With PBEsol, we obtain for a zinc-on-iron substitution (Zn_{Fe}) in NiCoFe in I4mm, #107 (with 20% zinc) a density of states within about 0.4 eV of the Fermi level of 1.074 states/eV per atom, a spin polarisation near the Fermi level of -53.54 %, a net spin moment of the cell of 20.68 μB and a largest spin moment on one atom of 2.453 μB.
With PBEsol, we obtain for Hf2VC3 in P2/m a density of states within about 0.4 eV of the Fermi level of 0.346 states/eV per atom.
Calculations on VMoS₄ in P6̄m2, #187 with PBE+D3(BJ) yield a density of states within about 0.4 eV of the Fermi level of 0.284 states/eV per atom, a spin polarisation near the Fermi level of -20.32 % and a largest spin moment on one atom of 0.693 μB.
Calculations on a mercury-on-indium substitution (Hg_{In}) in AlInBAs₃ in P3m1, #156 (on 1 of 4 sublattice sites) with rSCAN yield a density of states within about 0.4 eV of the Fermi level of 0.103 states/eV per atom.
With r²SCAN, we obtain for a gallium-on-silicon substitution (Ga_{Si}) (next to 1 Ge, 4 Si and 5 W) in W₃Ge₂Si₄ in C2/m, #12 (with 25% gallium) a density of states within about 0.4 eV of the Fermi level of 0.253 states/eV per atom.
With optB88-vdW, we obtain for a neutral sulfur-on-tin antisite (S_{Sn}) (next to 3 Se and 3 Te) in Sn₂S₂SeTe in P3m1, #156 (biaxially strained by -0.75% in the (0001) plane (ordered-cell indices), supercell of 24 atoms) a density of states within about 0.4 eV of the Fermi level of 0.235 states/eV per atom.
Calculations on fcc Co with PBEsol yield a density of states within about 0.4 eV of the Fermi level of 1.142 states/eV per atom, a spin polarisation near the Fermi level of -60.56 % and a largest spin moment on one atom of 1.669 μB. As measured, Co (cubic close-packed (fcc), nanocrystalline, Fm-3m) has an ordered moment of 1.8 μB (film, 21.6 nm, for Co, 300 K, SQUID magnetometry).
With PW91, we obtain for D03 Mn₃Ge (remark: doubtful) a density of states within about 0.4 eV of the Fermi level of 0.741 states/eV per atom, a spin polarisation near the Fermi level of 78.33 % and a largest spin moment on one atom of 2.508 μB. As measured, Mn3Ge (D0_19, P63/mmc) has an ordered moment of 2.4 μB (for Mn, 77 K, composition Mn3.4Ge).
With r²SCAN, we obtain for a nitrogen-on-carbon substitution (N_{C}) (site 2 of 6) in Al₂Ta₇TiC₆ in P3m1, #156 (with 16.7% nitrogen) a density of states within about 0.4 eV of the Fermi level of 0.346 states/eV per atom.
Calculations on a platinum-on-cobalt substitution (Pt_{Co}) (site 2 of 4) in AlCo₈NbTi₂ in Pmm2, #25 (on 1 of 16 sublattice sites) with PBEsol yield a density of states within about 0.4 eV of the Fermi level of 1.271 states/eV per atom, a net spin moment of the cell of 0.019 μB and a largest spin moment on one atom of 0.003 μB.
Calculations on a lead-on-indium substitution (Pb_{In}) (site 1 of 3) in Ga₂In₃AsSb₄ in R3m, #160 (with 11.1% lead) with r²SCAN yield a density of states within about 0.4 eV of the Fermi level of 0.115 states/eV per atom.
Calculations on a platinum-on-nickel substitution (Pt_{Ni}) in L10 CuNi in P4/mmm, #123 (with 6.25% platinum) with LDA (remark: doubtful: the average over energy may be far from the value at the Fermi level itself, and can even change the other way) yield a density of states within about 0.4 eV of the Fermi level of 1.058 states/eV per atom.
Calculations on B2 AlRh in Pm-3m with PBE yield a density of states within about 0.4 eV of the Fermi level of 0.283 states/eV per atom.
Calculations on a nitrogen-on-carbon substitution (N_{C}) in Nb₄C₂PS in P6̄m2, #187 (1-in-8 doping, with +2.4% equibiaxial strain parallel to (0001)) with PBE yield a density of states within about 0.4 eV of the Fermi level of 0.419 states/eV per atom.
Calculations on Ag substituting for Pd (next to 4 Pd and 8 Ti) in Ti2Pd3 in Cmcm (16.7% Ag) with SCAN yield a density of states within about 0.4 eV of the Fermi level of 0.714 states/eV per atom.
With PBEsol, we obtain for CaSiGe in R3m, #160 a density of states within about 0.4 eV of the Fermi level of 0.259 states/eV per atom and an energy of mixing from CaSi2 and CaGe2 in the R-3m structure of 14.53 meV/atom.